{"compound": "LuMoO₄Cl", "space_group": "No. 2", "method": "r2SCAN meta-GGA", "unit cell dimension a [Å]": 5.883, "unit cell dimension b [Å]": 6.464, "c-axis length [Å]": 6.849, "density [g cm⁻³]": 5.254, "mean nearest-neighbour distance [Å]": 1.960, "d_min(Cl–first shell) [Å]": 2.677, "measured": "a = 5.914, c = 6.814 Å (on the paper's own axes)"}
{"compound": "Ba₂V₃O₉", "space_group": "No. 4", "system": "-1% biaxial strain in the (001) plane", "method": "r2SCAN meta-GGA", "calculated VBM–CBM gap [eV]": 0.77}